Compound, Symmetry, Case, experimental value, Method, Remark, Result
cubic MgLaCuZn, No. 216, "(110) surface plane, 7.3 Å slab", -, DFT-HSE06, doubtful: it includes the strain energy of another functional's geometry, γ_surf 0.97 J m-2
tetragonal Sc3BC3, No. 123, "(110) surface plane, 11.7 Å slab", -, DFT-PBEsol, -, mean density of states in a window of roughly ±0.2 eV centred on EF 0.288 states/eV per atom
VPtSe4, -, "phosphorus at the selenium position (P_Se) (site 3 of 4) in a sheet, with 3.12% phosphorus", -, DFT-r2SCAN, -, vertical distance between the top and bottom atoms 3.404 Å; average of the 3 shortest interatomic distances from the doping site 2.363 Å; areal strain based on area per atom -0.295 %
orthorhombic Ga8P6AsSb, No. 38, -, -, N12-SX, -, calculated largest gap near EF 1.715 eV; calculated E_LUMO − E_HOMO 1.715 eV
monoclinic BaCoS2O8, No. 12, -, -, WC, -, magnetic moment per atom 0.25 μB per atom
cubic CrRuIrGa, No. 216, "(110) surface plane, 10.5 Å slab", -, DFT-PBEsol, not the ground state, magnetic moment per atom 0.46 μB per atom
tetragonal Pd2Ag2Al, No. 139, "neutral silver vacancy defect (Vac_Ag), relative to the pure elements, supercell of 25 atoms", -, DFT-HSE06, doubtful: it includes the strain energy of another functional's geometry, ΔEf 0.94 eV
Al7P4SbAs2, P1, -, -, DFT (LDA), doubtful: it includes the strain energy of another functional's geometry, energy relative to the composition-weighted average of Al7P4Sb3 and Al7P4As3 in their R3 forms 4.330 meV/atom
rhombohedral Y4Rh2Au, No. 166, "(10-11) surface plane, 12.4 Å slab", -, optB88-vdW, -, mean density of states in a window of roughly ±0.2 eV centred on EF 0.767 states/eV per atom
La2Lu2Co2Sn5, Cm, -, -, PET-OMat-S (machine-learned potential), -, enthalpy of formation -0.56 eV per atom
monoclinic SrIr5Zn7, No. 5, "magnesium at the zinc position (Mg_Zn) (next to 4 Ir and 6 Zn), 1 out of 14", -, HISS, -, mean density of states in a window of roughly ±0.4 eV centred on EF 0.332 states/eV per atom
orthorhombic CsHO, No. 62, "(100) surface plane, 8.8 Å slab", -, DFT (LDA), -, calculated electronic band gap 2.78 eV
tetragonal V2PtSi2, No. 127, -, -, DFT-PBEsol, -, mean density of states in a window of roughly ±0.4 eV centred on EF 0.769 states/eV per atom
Na2Te2O7, Imma, -, -, DFT-r2SCAN, -, lattice constant a 7.251 Å; lattice constant b 10.12 Å; c-axis length 7.460 Å
monoclinic ScPd8, No. 12, -, -, DFT-r2SCAN, -, mean density of states in a window of roughly ±0.4 eV centred on EF 0.942 states/eV per atom
tetragonal YScIn2N4, No. 119, -, -, N12-SX, -, calculated min. direct gap 2.388 eV
ZrNb2C2, -, "(100)-oriented slab, ca. 10 Å thick, in the ordered crystal's own setting, outermost C sites occupied by Si", -, DFT-HSE06, -, vacuum work function 4.56 eV
tetragonal CaMnFeSi2, No. 119, -, -, PBEsol+DMFT, -, calculated electronic band gap 0.00 eV
trigonal ZrTaSe2Te2, No. 164, "neutral tantalum antisite on the tellurium site (Ta_Te), simulation box of 24 atoms", -, optB88-vdW, -, mean density of states in a window of roughly ±0.4 eV centred on EF 0.464 states/eV per atom
monoclinic Cd2HgZn2S5, No. 8, "neutral zinc vacancy defect (Vac_Zn) (site 2 of 2), simulation box of 30 atoms", -, r2SCAN+rVV10, "doubtful: the moment doesn't fit the electron count, so bands are partly filled on this k-mesh", total spin magnetic moment of the cell 0.897 μB; maximum local spin moment 0.126 μB
Ga3SeS2, -, sheet, -, DFT-PBEsol, doubtful, electron affinity (EA) 3.72 eV
tetragonal LaY2Sc2, No. 127, -, -, AM05, -, mean density of states in a window of roughly ±0.2 eV centred on EF 1.577 states/eV per atom
orthorhombic TiPdSi, No. 62, -, "a = 6.324, b = 3.779, c = 7.394 Å (quoted from experiment, on the paper's own axes)", DFT-r2SCAN, -, lattice constant a 6.336 Å; lattice constant b 3.767 Å; c-axis length 7.388 Å
tetragonal Ta3NbMo2, No. 123, "neutral molybdenum vacancy defect (Vac_Mo), simulation box of 24 atoms", -, DFT-PBEsol, -, mean density of states in a window of roughly ±0.4 eV centred on EF 0.987 states/eV per atom